Simulation summary

crystal  symmetry  case  experiment  method  remark  result
AgZnGaTe3  #8  -  -  HSE06 hybrid DFT  -  net moment 0.0 μB per atom
Ruddlesden-Popper Sr2IrO4  -  -  bulk modulus 162 GPa (20 K, synchrotron powder XRD in a diamond anvil cell with helium)  r2SCAN meta-GGA  -  bulk modulus 142 GPa
Sr2Zn6Si3  #189  -  -  r2SCAN meta-GGA  -  ratio of the second-greatest to the greatest of the three principal plasma energies 0.49; share of sunlight that a flat surface absorbs 51 %; transmittance of daylight through a film 200 nm thick 0.00 %; plasmonic quality −ε1/ε2 at 555 nm 0.00; reflectance at 555 nm 53 %; contrast of the reflectance between polarisations at 555 nm 3 points
orthorhombic LaScO3  -  temperature: 300  -  HSE06 hybrid DFT  -  lattice thermal conductivity in its best direction at 300 K by the Boltzmann equation in HSE06 5.55 W/(m K); mean lattice thermal conductivity with one isotope of each element at 300 K by the Boltzmann equation in HSE06 5.16 W/(m K); share of the heat-carrying phonons' scattering that is by four-phonon collisions at 300 K by the Boltzmann equation in HSE06 8.6 %; free path beyond which half of the heat is carried at 300 K by the Boltzmann equation in HSE06 79.8 nm; lattice thermal conductivity along a at 300 K by the Boltzmann equation in HSE06 4.60 W/(m K); lattice thermal conductivity along b at 300 K by the Boltzmann equation in HSE06 5.31 W/(m K)
LaZnAl  #12  -  -  r2SCAN meta-GGA  -  resistivity at 300 K of a square wire 8 nm wide in r2SCAN, with any correction for spin-orbit coupling 79.4 μΩ cm; Drude lifetime of the electrons at 300 K in r2SCAN, with any correction for spin-orbit coupling 15.5 fs; phonon-limited resistivity at 77 K by Ziman's formula in r2SCAN, with any correction for spin-orbit coupling 10.47 μΩ cm; plasma energy in r2SCAN 2.31 eV; rise of the phonon-limited resistivity with temperature at 300 K in r2SCAN, with any correction for spin-orbit coupling 0.357 % per K; ratio of the highest to the lowest resistivity by direction in r2SCAN, with any correction for spin-orbit coupling 1.57
SrCo2(AsO4)2  #2  -  -  r2SCAN+U  without scattering by spins  lattice thermal conductivity along a at 300 K by the Boltzmann equation in r2SCAN+U 1.57 W/(m K); lattice thermal conductivity along b at 300 K by the Boltzmann equation in r2SCAN+U 1.20 W/(m K); lattice thermal conductivity along c at 300 K by the Boltzmann equation in r2SCAN+U 1.35 W/(m K); lattice thermal conductivity in its best direction at 300 K by the Boltzmann equation in r2SCAN+U 1.62 W/(m K); mean lattice thermal conductivity with one isotope of each element at 300 K by the Boltzmann equation in r2SCAN+U 1.34 W/(m K)
MnUO4  #74  -  volume 13.06 Å³/atom (diffraction)  r2SCAN+U  -  volume 13 Å³ per atom
Mn5Sn7  #107  -  -  r2SCAN meta-GGA  the magnetic order is undecided  largest atomic moment 3.65 μB; magnetisation 0.50 T; size of the spin polarisation at Fermi level 17 %; lead of parallel spins over the best other order -59 meV per magnetic atom